Computed values

Formula, Space group, Case, expt., Theory, Volume [Å³ per atom]
BaMg(CO₃)₂, R-3c, -, BaMg(CO3)2 (R32): volume = 12.19 Å³/atom (diffraction), r2SCAN+rVV10, 12
Ca16Bi31SbO64, Cm, -, -, r2SCAN+rVV10, 17
Ca₃Y₄S₈, C2/m, -, -, r2SCAN, 23
In₁₂V₃ReO₂₈, Imm2, -, -, r2SCAN, 12
Cu₂ZnSnSe₂S₂, C2, -, -, r2SCAN, 21
half-Heusler ScNiSb, F-43m, -, -, r2SCAN+rVV10, 19
CdZnSe2, P-4m2, -, -, HSEsol, 25
Mg4Hg11CrSe16, I-42m, -, -, r2SCAN+rVV10, 28
alpha-Th, -, non-spin-polarized, Th (Fm-3m): volume = 32.86 Å³/atom (diffraction), r2SCAN, 32
Ca₂SiS₄, Pnma, -, -, r2SCAN, 25
Ga₈BiAs₇, F-43m, -, -, r2SCAN, 24
W2Ni21B6, Fm-3m, -, -, r2SCAN, 10
Ca₂Pt₇ZnP₃, I-4m2, -, -, r2SCAN, 17
NbCo5, F-43m, -, -, r2SCAN, 12
CrFe₄, Fmmm, -, -, r2SCAN, 12
Sr₈Bi₅Cl, I-4, -, -, r2SCAN+rVV10, 36